Calculated properties

With rev-vdW-DF2, we obtain for TiS2 [P63/mmc, No. 194] a volume per atom of 19 A^3/atom. Measurements on TiS2 (C2/m) find a volume of 39.12 Å³/atom (diffraction).

With GGA-PBEsol, we obtain for RuFeCo4 [Pmmm, No. 47] (constrained to the RuFeIr4 lattice) an average distance from each atom to its closest neighbor of 2.656 Å and a mean distance d_avg of the 12 nearest atoms from the Co site of 2.670 Å.